Compound & Space group & Case & Method & Remark & Result & measured \\
\hline
rock salt GaN with Zn on 16.7% of the cation sites and Ti on 16.7% of the cation sites & - & stress-free, one quasi-random Ga32Zn8Ti8N48 cell & DFT-LDA & not checked against measurements & unit-cell parameter a 4.205 Å & - \\
wurtzite GaN co-doped with Mg (4.17% of cation sites) and Zr (4.17% of cation sites) & - & stress-free, one quasi-random Ga44Mg2Zr2N48 cell & DFT-LDA & not checked against measurements & unit-cell parameter a 3.178 Å; c-axis length 5.154 Å & - \\
layered hexagonal AlN alloyed with Mg and Ta (25% and 12.5% of the cation sublattice, respectively), flat layers imposed & - & clamped to the wurtzite phase's (0001) plane at +1% biaxial strain, one quasi-random Al30Mg12Ta6N48 cell & r2SCAN meta-GGA & not checked against measurements & unit-cell parameter a 3.254 Å; c-axis length 4.430 Å & - \\
calcium-doped zinc blende ZnO, 4.17 at.% on the cation sublattice & - & stress-free, one quasi-random Zn46Ca2O48 cell & r2SCAN meta-GGA & not checked against measurements & unit-cell parameter a 4.577 Å & - \\
layered hexagonal AlN doped with 4.17 cat% B, held flat & - & clamped to the wurtzite phase's (0001) plane at -2% biaxial strain, one quasi-random Al46B2N48 cell & DFT-LDA & not checked against measurements & unit-cell parameter a 3.006 Å; c-axis length 4.570 Å & - \\
ZrNiH$_3$ & #63 & axes a < c < b & r2SCAN meta-GGA & - & a-axis lattice constant 3.505 Å; cell parameter along the b axis 10.461 Å; unit cell dimension c 4.297 Å & - \\
lacunar spinel GaNb$_4$S$_8$ & - & - & r2SCAN meta-GGA & - & a-axis lattice constant 10.034 Å & a = 9.985 Å (293 K, diffraction) \\
NiGa5 & I4/mcm & - & r2SCAN meta-GGA & - & a-axis lattice constant 6.276 Å; unit cell dimension c 9.598 Å & - \\
rock salt TiC & #225 & - & DFT (PBEsol) & - & a-axis lattice constant 4.293 Å & a = 4.329 Å (fcc) \\
perovskite-type SrTiO$_3$ in which barium replaces 6 of the strontium atoms in 8 formula units & - & one quasi-random cell, stress-free, space group Cm, pseudocubic axes a ≤ b ≤ c & r2SCAN+rVV10 & not checked against measurements & cell parameter a 3.973 Å; unit-cell edge length b 3.980 Å; cell length c 3.980 Å; unit-cell volume per formula unit (V/Z) 62.93 Å3; ⟨B–X–B⟩ angle (B = octahedral cation, X = bridging anion) 173.0 deg; largest deviation of α, β or γ from 90° 0.1 deg & - \\
layered hexagonal AlN doped with 25 cat% Sc, held flat & - & clamped to the wurtzite phase's (0001) plane at -2% biaxial strain, one quasi-random Al36Sc12N48 cell & r2SCAN meta-GGA & not checked against measurements & unit-cell parameter a 3.159 Å; c-axis length 4.594 Å & - \\
nonpolar layered hexagonal AlN with its layers kept flat and 25% of its cation sites taken by Y in unbroken chains along c & - & stress-free, Al36Y12N48 cell & DFT-LDA & not checked against measurements & unit-cell parameter a 3.416 Å; c-axis length 4.486 Å & - \\